{"compound": "LaScAl2O6", "space_group": "P4/nbm", "method": "GGA-PBEsol", "formation energy per atom [eV per atom]": -3.25}
{"compound": "VTaSe₅", "space_group": "I4mm", "system": "4 GPa", "method": "GGA-PBEsol", "average DOS within approximately ±0.2 eV of the Fermi level [states/eV per atom]": 0.617}
{"compound": "NiCoMo₂P₂", "space_group": "P-62m", "system": "6 GPa", "method": "r²SCAN", "average DOS within approximately ±0.4 eV of the Fermi level [states/eV per atom]": 0.547}
{"compound": "Bi4Se3Te3", "space_group": "P2/m", "experiment": "Bi2Se1.5Te1.5 (alloy, R-3m): highest zone-centre phonon = 161 cm⁻¹ (Raman)", "method": "PET-OMAD-S+D3(BJ) (machine-learned potential)", "remark": "without LO-TO splitting", "highest-frequency Γ mode without LO–TO splitting [cm⁻¹]": 165}
{"compound": "GaSbTe3", "system": "sheet", "method": "GGA-PBE", "calculated electronic band gap [eV]": 0.00}
{"compound": "Nb₂CaBaO₆", "space_group": "Pmm2", "method": "MACE-MPA-0 (machine-learned potential)", "average volume per atom [Å^3/atom]": 13.8}
{"compound": "CdBr2", "system": "sheet", "method": "GGA-PBEsol", "average nearest-neighbor distance [Å]": 2.773, "thickness t measured between outermost atomic centres [Å]": 3.124, "a [Å]": 3.968, "average of the 3 shortest interatomic distances from the Br site [Å]": 2.773}
{"compound": "hafnium ditelluride", "space_group": "P-3m1", "method": "PBEsol+SOC", "average DOS within approximately ±0.2 eV of the Fermi level [states/eV per atom]": 0.315, "average Fermi velocity [10⁵ m/s]": 5.133}
{"compound": "CrCoCuPb", "space_group": "F-43m", "method": "WC", "remark": "doubtful", "magnetization M [μB per atom]": 0.68}
{"compound": "Cd₂Be", "space_group": "Amm2", "method": "DFT-LDA", "average DOS within approximately ±0.2 eV of the Fermi level [states/eV per atom]": 0.224}
{"compound": "TaAlSn₂O₆", "space_group": "P4/mmm", "method": "PBE0@PBE", "calculated lowest direct band-gap energy E_dir [eV]": 2.922}
{"compound": "La2PdNiSi4", "space_group": "Amm2", "method": "PET-OMat-S (machine-learned potential)", "formation energy per atom [eV per atom]": -0.69}
{"compound": "orthorhombic GeS", "space_group": "Pnma", "experiment": "bulk modulus = 40.7 GPa (alpha-SnS type)", "method": "rev-vdW-DF2", "bulk modulus K [GPa]": 32}
{"compound": "AlGaIn₂As₄", "space_group": "P3m1", "method": "GFN1-xTB (tight binding)", "average volume per atom [Å^3/atom]": 24.7}
{"compound": "alumina", "space_group": "Pbcn", "method": "GGA-PBE", "CBM effective mass [m0]": 0.36}
{"compound": "B₂SbAs", "space_group": "P-4m2", "method": "GGA-PBE", "Debye temperature derived from elastic moduli [K]": 546.7}
{"compound": "SnGe₃Si₂N₈", "space_group": "Pm", "system": "ε_biax = +3% in the (001) plane", "method": "MACE-MPA-0 (machine-learned potential)", "strain energy Es [meV per atom]": 18.11, "avg. in-plane stress (+ = tension) [GPa]": 7.312}
{"compound": "HfNb2CN2", "space_group": "C2/m", "method": "GGA-PBEsol", "calculated density [g/cm3]": 10.17, "average nearest-neighbor distance [Å]": 2.186, "a [Å]": 5.428, "lattice constant b [Å]": 9.520, "c-axis length [Å]": 5.400, "conventional-cell β [°]": 108.8}
{"compound": "Ca₄SbB₃O₁₀", "space_group": "Cm", "method": "MACE-MPA-0 (machine-learned potential)", "formation energy per atom [eV per atom]": -2.80}
{"compound": "ordered WGe₀.₅Si₁.₅", "space_group": "Amm2", "system": "ε_biax = -0.75% in the (001) plane", "method": "GGA-PBEsol", "average volume per atom [Å^3/atom]": 13.6}
{"compound": "Al₂BiScO₆", "space_group": "R3", "system": "+1.6% axial strain along [1-100] at fixed cross-section", "method": "GGA-PBE", "average nearest-neighbor distance [Å]": 1.979, "minimum first-shell distance around O [Å]": 1.889, "longest O bond length in the first coordination shell [Å]": 2.363}
{"compound": "wurtzite cadmium telluride", "space_group": "P6₃mc", "system": "(0001) in-plane biaxial strain of +3%, no out-of-plane cell relaxation", "method": "PET-OMat-S (machine-learned potential)", "strain energy Es [meV per atom]": 15.22, "avg. in-plane stress (+ = tension) [GPa]": 2.129}
{"compound": "hcp cobalt", "system": "ε_biax = +0.8% in the (0001) plane", "experiment": "unstrained Co (P63/mmc): saturation moment per atom = 1.72 μB (extrapolated to 0 K)", "method": "GGA-PBE", "magnetization M [μB per atom]": 1.59}
{"compound": "MgCdSn2O6", "space_group": "R3", "system": "-1% biaxial strain in the (0001) plane", "method": "GGA-PBE", "CBM effective mass [m0]": 0.23}
{"compound": "As2S3", "space_group": "C2/m", "system": "on the lattice of As2Se3", "method": "revPBE+D3(BJ)", "remark": "doubtful", "hole eff. mass (directional harmonic avg.) [m0]": 0.581}
{"compound": "RhMn₃N", "space_group": "Pm-3m", "system": "3 GPa", "method": "GGA-PBE", "average volume per atom [Å^3/atom]": 10.6}
{"compound": "Ge2SnSe2Te", "space_group": "Imm2", "method": "PET-OMat-S (machine-learned potential)", "average volume per atom [Å^3/atom]": 26.8}
{"compound": "VGeSi", "space_group": "F222", "system": "+0.8% biaxial strain in the (010) plane", "method": "GGA-PBE", "a [Å]": 4.722, "lattice constant b [Å]": 8.237, "c-axis length [Å]": 8.614, "calculated density [g/cm3]": 6.013, "average nearest-neighbor distance [Å]": 2.542, "minimum first-shell distance around Ge [Å]": 2.534}
{"compound": "cadmium selenide", "space_group": "F-43m", "system": "in the CdS lattice", "experiment": "unstrained CdSe (zincblende, F-43m): zone-centre TO phonon = 169 cm⁻¹ (300 K)", "method": "GGA-PBEsol", "remark": "without LO-TO splitting", "highest-frequency Γ mode without LO–TO splitting [cm⁻¹]": 210}
{"compound": "calcium magnesium nitride", "space_group": "P-3m1", "experiment": "band gap = 3.25 eV (powder, optical reflectance)", "method": "GGA-PBEsol", "calculated electronic band gap [eV]": 1.97}
{"compound": "ordered Si₀.₅Sn₀.₅", "space_group": "P3m1", "method": "GGA-PBEsol", "elastic constant C33 [GPa]": 125.6, "elastic constant C44 [GPa]": 33.53, "isotropic Poisson ratio (VRH)": 0.243, "empirical-model Hv [GPa]": 5.758, "polycrystalline longitudinal sound velocity [km/s]": 4.980, "transverse sound velocity vt of the polycrystalline aggregate [km/s]": 2.901}
{"compound": "silver copper sulfide", "space_group": "Pnma", "system": "under uniaxial strain of +0.5% in the [010] direction", "method": "GGA-PBE", "longest Cu bond length in the first coordination shell [Å]": 2.339, "avg. transverse strain εT [%]": -0.193}